orthorhombic Mo5B6 (Cmmm); DFT (PBEsol); lattice parameter a: 3.067 Å; cell length b: 22.28 Å; length of lattice vector c: 3.131 Å; ρ_calc: 8.452 g/cm3; average nearest-neighbor distance ⟨dNN⟩: 2.039 Å; minimum distance from Mo to its nearest neighbors: 2.280 Å
rhombohedral Sn4GeSeTe4 (R3m), at 3 GPa; DFT (PBE); lattice parameter a: 4.332 Å; length of lattice vector c: 53.41 Å; ρ_calc: 6.525 g/cm3; average nearest-neighbor distance ⟨dNN⟩: 3.004 Å; minimum distance from Te to its nearest neighbors: 2.925 Å; longest Te–X distance (X = first-shell neighbor): 3.194 Å
monoclinic Mg2CdHgTe4 (Cm), +1% biaxial strain in the (010) plane; DFT (PBE); lattice parameter a: 15.57 Å; cell length b: 4.623 Å; length of lattice vector c: 8.101 Å; ρ_calc: 5.045 g/cm3; average nearest-neighbor distance ⟨dNN⟩: 2.841 Å; minimum distance from Hg to its nearest neighbors: 2.881 Å
tetragonal ordered Zr0.5Ti0.5O2 (P-4m2); DFT (LDA); lattice parameter a: 3.454 Å; length of lattice vector c: 5.072 Å; ρ_calc: 5.572 g/cm3; average nearest-neighbor distance ⟨dNN⟩: 1.976 Å; vs measured: Zr0.5Ti0.5O2 (orthorhombic, Pbcn): density 5.15 g/cm³ (theoretical density from unit cell)
α-PbO2-type germanium dioxide (Pbcn); DFT (PBEsol); lattice parameter a: 4.326 Å; cell length b: 5.346 Å; length of lattice vector c: 4.792 Å; ρ_calc: 6.271 g/cm3; average nearest-neighbor distance ⟨dNN⟩: 1.875 Å; vs measured: GeO2 (amorphous): density 3.65 g/cm³ (293 K)
rhombohedral Li2NbBiO6 (R3), R3 order with 70% unlike pairs; DFT (PBEsol); lattice parameter a: 5.346 Å; length of lattice vector c: 14.29 Å; ρ_calc: 5.800 g/cm3; average nearest-neighbor distance ⟨dNN⟩: 2.015 Å
monoclinic WTi3Si4 (Pm), +1% uniaxial strain along [100]; DFT (PBEsol); lattice parameter a: 4.972 Å; cell length b: 3.645 Å; length of lattice vector c: 6.327 Å; ρ_calc: 6.370 g/cm3; average nearest-neighbor distance ⟨dNN⟩: 2.463 Å; minimum distance from Si to its nearest neighbors: 2.389 Å
trigonal SnPtS2Se2 (P3m1), +2.4% uniaxial strain along [1-100]; r2SCAN+D3(BJ); lattice parameter a: 3.741 Å; length of lattice vector c: 22.86 Å; ρ_calc: 6.520 g/cm3; average nearest-neighbor distance ⟨dNN⟩: 2.530 Å; minimum distance from Sn to its nearest neighbors: 2.570 Å; longest Sn–X distance (X = first-shell neighbor): 2.701 Å
rhombohedral Bi3As5 (R3m), at 2 GPa; DFT (PBEsol); lattice parameter a: 8.162 Å; length of lattice vector c: 10.47 Å; ρ_calc: 8.260 g/cm3; average nearest-neighbor distance ⟨dNN⟩: 2.661 Å; minimum distance from Bi to its nearest neighbors: 2.793 Å; longest Bi–X distance (X = first-shell neighbor): 3.084 Å
tetragonal FeCuHgAl (P4mm), at 8 GPa; DFT (PBE); lattice parameter a: 2.908 Å; length of lattice vector c: 6.590 Å; ρ_calc: 10.34 g/cm3; average nearest-neighbor distance ⟨dNN⟩: 2.572 Å; ⟨dNN⟩ (Hg site, 12-fold coordination): 2.818 Å
In2AlP2As (P3m1); DFT (PBEsol); lattice parameter a: 4.103 Å; length of lattice vector c: 10.10 Å; ρ_calc: 4.439 g/cm3; average nearest-neighbor distance ⟨dNN⟩: 2.491 Å
orthorhombic Zr3S4 (Cmmm), +1.5% biaxial strain in the (100) plane; DFT (PBE); lattice parameter a: 7.271 Å; cell length b: 10.35 Å; length of lattice vector c: 3.720 Å; ρ_calc: 4.768 g/cm3; average nearest-neighbor distance ⟨dNN⟩: 2.597 Å; minimum distance from Zr to its nearest neighbors: 2.588 Å
orthorhombic NbW2MoS8 (Pmm2); PBE+D3(BJ); lattice parameter a: 3.191 Å; cell length b: 11.96 Å; length of lattice vector c: 5.532 Å; ρ_calc: 6.393 g/cm3; average nearest-neighbor distance ⟨dNN⟩: 2.410 Å
rhombohedral HfCoGe2Si2 (R3m); DFT (PBE); lattice parameter a: 3.749 Å; length of lattice vector c: 24.26 Å; ρ_calc: 7.404 g/cm3; average nearest-neighbor distance ⟨dNN⟩: 2.407 Å; minimum distance from Si to its nearest neighbors: 2.239 Å; longest Si–X distance (X = first-shell neighbor): 2.725 Å
BiSb3Te6 (R3m), +0.5% biaxial strain in the (0001) plane; PBE+D3(BJ); lattice parameter a: 4.323 Å; length of lattice vector c: 59.56 Å; ρ_calc: 6.926 g/cm3; average nearest-neighbor distance ⟨dNN⟩: 3.054 Å; minimum distance from Bi to its nearest neighbors: 3.064 Å; longest Bi–X distance (X = first-shell neighbor): 3.234 Å
orthorhombic InMnO2 (Pna2_1); PBE+U; lattice parameter a: 6.100 Å; cell length b: 7.170 Å; length of lattice vector c: 5.824 Å
triclinic sodium orthosilicate (P-1), -3% uniaxial strain along [010]; DFT (PBE); lattice parameter a: 5.647 Å; cell length b: 5.486 Å; length of lattice vector c: 8.620 Å; ρ_calc: 2.591 g/cm3; average nearest-neighbor distance ⟨dNN⟩: 1.960 Å; minimum distance from Na to its nearest neighbors: 2.304 Å; vs measured: Na4SiO4 (P-1): a = 5.576 Å (on the paper's own axes); unstrained Na4SiO4 (P-1): density 2.5 g/cm³
monoclinic Ti2NbVO8 (Cm), +1% biaxial strain in the (001) plane; DFT (PBEsol); lattice parameter a: 12.46 Å; cell length b: 3.816 Å; length of lattice vector c: 6.525 Å; ρ_calc: 4.122 g/cm3; average nearest-neighbor distance ⟨dNN⟩: 1.870 Å; minimum distance from Ti to its nearest neighbors: 1.844 Å
MgZn2O3 (Cm), +2.4% biaxial strain in the (100) plane; DFT (r2SCAN); lattice parameter a: 11.52 Å; cell length b: 3.335 Å; length of lattice vector c: 7.826 Å; ρ_calc: 4.648 g/cm3; average nearest-neighbor distance ⟨dNN⟩: 1.983 Å; minimum distance from Zn to its nearest neighbors: 1.981 Å
ZrOs2 (P63/mmc), at 4.5 GPa; DFT (r2SCAN); lattice parameter a: 5.174 Å; length of lattice vector c: 8.533 Å; ρ_calc: 15.83 g/cm3; average nearest-neighbor distance ⟨dNN⟩: 2.695 Å; minimum distance from Os to its nearest neighbors: 2.497 Å; longest Os–X distance (X = first-shell neighbor): 3.065 Å; vs measured: ZrOs2 (C14, P63/mmc) at ambient pressure: a = 5.19, c = 8.53 Å
orthorhombic RuNiAl2 (Cmmm); DFT (PBEsol); lattice parameter a: 5.738 Å; cell length b: 11.56 Å; length of lattice vector c: 3.025 Å; ρ_calc: 7.078 g/cm3; average nearest-neighbor distance ⟨dNN⟩: 2.509 Å; minimum distance from Ni to its nearest neighbors: 2.508 Å
magnesium metagermanate ilmenite, at 3 GPa; DFT (PBEsol); lattice parameter a: 4.939 Å; length of lattice vector c: 13.66 Å; ρ_calc: 5.004 g/cm3; average nearest-neighbor distance ⟨dNN⟩: 1.893 Å; vs measured: MgGeO3 (ilmenite, R-3): a = 4.936, c = 13.76 Å (high-pressure form); MgGeO3 (ilmenite, R-3) at ambient pressure: density 4.97 g/cm³
rhombohedral Ho2Mn6Fe11 (R-3m); DFT (PBE); lattice parameter a: 8.388 Å; length of lattice vector c: 11.91 Å
molybdenum diselenide, free-standing 2D crystal; DFT (PBE); lattice parameter a: 3.323 Å; average nearest-neighbor distance ⟨dNN⟩: 2.543 Å; vertical distance between the top and bottom atoms: 3.340 Å; minimum distance from Se to its nearest neighbors: 2.543 Å; longest Se–X distance (X = first-shell neighbor): 2.543 Å
hexagonal MnPtGa (P6_3/mmc); DFT (PBEsol); lattice parameter a: 4.295 Å; length of lattice vector c: 5.334 Å; ρ_calc: 12.46 g/cm3; average nearest-neighbor distance ⟨dNN⟩: 2.542 Å; minimum distance from Mn to its nearest neighbors: 2.667 Å; longest Mn–X distance (X = first-shell neighbor): 2.816 Å; vs measured: a = 4.331, c = 5.574 Å (300 K, neutron powder diffraction)
trigonal beryllium chloride (P-3m1); PBE+D3(BJ); lattice parameter a: 3.232 Å; ρ_calc: 2.549 g/cm3; average nearest-neighbor distance ⟨dNN⟩: 2.249 Å; minimum distance from Cl to its nearest neighbors: 2.249 Å; longest Cl–X distance (X = first-shell neighbor): 2.249 Å; vs measured: BeCl2 (α): density 1.9 g/cm³
alpha′-Ag3In, -0.8% biaxial strain in the (111) plane; DFT (PBE); lattice parameter a: 4.232 Å; ρ_calc: 9.611 g/cm3; average nearest-neighbor distance ⟨dNN⟩: 2.972 Å; minimum distance from Ag to its nearest neighbors: 2.972 Å; longest Ag–X distance (X = first-shell neighbor): 3.013 Å; strain perpendicular to the (111) plane: 1.249 %; vs measured: unstrained Ag3In (Pm-3m): a = 4.144 Å (diffraction)
monoclinic CTe3O (Cm); rev-vdW-DF2; lattice parameter a: 14.35 Å; cell length b: 3.351 Å; length of lattice vector c: 9.482 Å; ρ_calc: 6.132 g/cm3; average nearest-neighbor distance ⟨dNN⟩: 2.251 Å; β (conventional cell): 102.5 °
tetragonal NaCuSe (P4/nmm), +2.4% uniaxial strain along [110]; DFT (PBEsol); lattice parameter a: 4.047 Å; length of lattice vector c: 6.765 Å; ρ_calc: 4.963 g/cm3; average nearest-neighbor distance ⟨dNN⟩: 2.648 Å; minimum distance from Se to its nearest neighbors: 2.511 Å; longest Se–X distance (X = first-shell neighbor): 2.511 Å; vs measured: unstrained NaCuSe (P4/nmm): a = 4.1, c = 6.82 Å (diffraction)
orthorhombic Cd2SnZnO4 (Amm2), at 8 GPa; PBE+D3(BJ) (remark: doubtful); lattice parameter a: 4.334 Å; length of lattice vector c: 6.888 Å; longest O–X distance (X = first-shell neighbor): 2.310 Å
K2Ni5Sn3 (I4/mmm); DFT (PBE); lattice parameter a: 4.404 Å; length of lattice vector c: 21.72 Å
tetragonal LiLaMn2F8 (I422); PBE+U; lattice parameter a: 5.428 Å; length of lattice vector c: 10.94 Å